First-principles data

formula, space group, case, method, remark, result, observed
cubic strontium titanium tin oxide Sr₂TiSnO₆, Fm3̄m, -, PET-MAD-S 1.6 (machine-learned potential), -, maximum phonon frequency at Γ (simulation cell) 831.6 cm-1, -
Cu2GeSe3, Cc, "(010) surface, 11.7 Å film", DFT-PBEsol, -, "calculated direct gap E_g,dir 0.264 eV", "bulk Cu2GeSe3 (Cc): band gap 0.81 eV (300 K, optical absorption edge)"
rhombohedral InAlPAs, R3m, "(112̄0) slab, 8.1 Å film", DFT-PBEsol, -, "calculated direct gap E_g,dir 1.556 eV", -
PbSe, -, sheet, DFT-PBEsol, -, EA 3.28 eV, -
LiAg3Cl4, C2/m, "(100) surface, 12.8 Å film", PET-MAD-S 1.6 (machine-learned potential), -, surface energy 0.38 J/m², -
orthorhombic SnGeO₄, Cmmm, "(100) slab, 12.9 Å film", HSE06@PBE, -, EA 6.99 eV, -
B2 HfCo, -, "(110) slab, 6.7 Å film", DFT-PBE, -, surface energy 1.74 J/m², -
trigonal Pt₃SSe₅, P31m, -, PET-OMat-S+D3(BJ) (machine-learned potential), -, volume 19.5 Å³ per atom, -
InSbNi2O6, R3, "neutral Sb-on-Ni antisite (site 2 of 2), 40-atom cell, from the pure elements", DFT-PBE, not the ground state, energy of formation 1.12 eV, -
monoclinic SnGeS₂Se₂, C2/m, "point defect V_Sn⁰, 36-atom cell, from the pure elements", vdW-DF-cx, doubtful: it includes the strain energy of another functional's geometry, energy of formation 3.29 eV, -
rhombohedral Hg₅Se₂Te₃, R3m, "(112̄0) slab, 4.6 Å film", DFT-PBE, -, avg. NN distance r_NN 2.697 Å; vertical distance between the film's topmost and bottommost nuclei 2.983 Å; min. internuclear distance 2.621 Å, -
TaNbB2, Amm2, "Cl substituting for B (site 1 of 2), 25% Cl", DFT-PBE, -, density of electronic states g(E) within roughly 0.4 eV on either side of the Fermi level 0.421 states/eV per atom, -